Calculated properties

Compound; Symmetry; Case; lab value; Method; Remark; Result
monoclinic CaGe4O9; C2; -0.5% biaxial strain in the (010) plane; -; PBE0-1/3; -; computed minimum direct band gap 6.814 eV
orthorhombic La4Te3SeCl4; Fmm2; -; -; rVV10; doubtful: the cell and its end members may not have kept one structure; E_mix (ref. LaSeCl and LaTeCl, both Pmmn) 11.61 meV per atom
Sc3VO4Cl4; Fmm2; -; -; r²SCAN+D3(BJ); -; "volumetric mass density 3.032 g/cm3; mean nearest-neighbour (NN) spacing 2.164 angstrom; lattice parameter a 6.853 angstrom; unit-cell parameter b 7.775 angstrom; lattice parameter c 16.10 angstrom; Sc–neighbour distance averaged over the 4 closest atoms 2.094 angstrom"
beta-MnNi; -; +4.5% uniaxial strain along [111]; -; MACE-MPA-0 (machine-learned potential); -; "E_strained − E_unstrained 19.93 meV per atom; σ (uniaxial, tension positive) 10.56 GPa"
cubic SnMg6O8; Fm-3m; -; -; MACE-MPA-0 (machine-learned potential); -; lowest optical phonon frequency at Γ (imaginary shown as negative) 149.8 1/cm
trigonal Al3P2As; P3m1; -; -; MS2; -; harmonic mean of the directional hole effective masses 0.355 mₑ
rhombohedral Sn7STe6; R-3m; -; -; PET-OMAD-S (machine-learned potential); -; volume 30 Å3/atom
chalcopyrite ZnSiN2; -; +3% biaxial strain in the (110) plane; -; r²SCAN0; -; computed bandgap energy 5.4 eV
monoclinic Ti4Sc2C3; C2/m; -; -; LDA; -; E_f -0.6 eV per atom
BaAlInO4; P63; -; -; MACE-MPA-0 (machine-learned potential); -; volume 18 Å3/atom
orthorhombic RbCs3Cl4; Cmmm; -; -; PET-OMat-S (machine-learned potential); -; "VRH shear modulus G 6.33 GPa; Young's modulus (Voigt–Reuss–Hill average) 16.23 GPa; Voigt-Reuss-Hill Poisson ratio ν_VRH 0.283; polycrystalline longitudinal sound velocity 2.619 km s⁻¹; polycrystalline transverse sound velocity 1.442 km s⁻¹; elastic Debye temperature θD 136.9 K"
CaGaAlSe2S2; P21; -; -; HSE06; -; computed minimum direct band gap 2.383 eV
AlB2-type CaSi2; -; at 10 GPa; CaSi2 (layered Zintl phase, R-3m) at ambient pressure: highest zone-centre phonon 415 cm⁻¹ (powder, Raman spectroscopy); MACE-MPA-0 (machine-learned potential); without LO-TO splitting; highest optical phonon frequency at Γ 458 1/cm
monoclinic Cu2Ge4Sb5As; Cm; -; -; HSE06; -; electronic density of states near the Fermi level (within about 0.4 eV) 0.073 states/eV per atom
rhombohedral Al4In4NAs7; R3m; -; -; r2SCAN; -; volume 24 Å3/atom
triclinic TiSe2Cl2; P-1; on the lattice of ZrSe2Cl2; -; HSE06+D3; -; lowest optical phonon frequency at Γ (imaginary shown as negative) 57.58 1/cm
chalcopyrite MgGeP2; -; -; -; SevenNet-0 (machine-learned potential); without LO-TO splitting; highest optical phonon frequency at Γ 332 1/cm
PbZnS2; Pmn21; -; -; LDA; doubtful: the gap is so narrow that the bands may be inverted; me* 0.25 mₑ
monoclinic OsHBr6; C2/m; -; -; TASK; -; largest local magnetic moment (spin contribution) 1.955 Bohr magnetons
cubic SnAlMo6; Pm-3; -; -; PBEsol; -; volume 16 Å3/atom
tetragonal AlNb2W; P4/mmm; -; -; HSE06; -; lowest optical phonon frequency at Γ (imaginary shown as negative) 158.8 1/cm
cubic ZnTe; -; +1.5% shear strain between [110] and [001]; unstrained ZnTe (cubic, F-43m): band gap 2.2 eV (298 K); GW (G0W0@PBEsol); -; computed minimum direct band gap 2.091 eV
Ti2CoAl3; R-3m; on the lattice of Ti2AgAl3; -; TM; -; computed bandgap energy 0.0 eV
orthorhombic ZnRhIr2; Pmm2; -; -; HSE06; -; "electronic density of states near the Fermi level (within about 0.2 eV) 0.643 states/eV per atom; mean Fermi velocity ⟨vF⟩ 4.307 10⁵ m/s"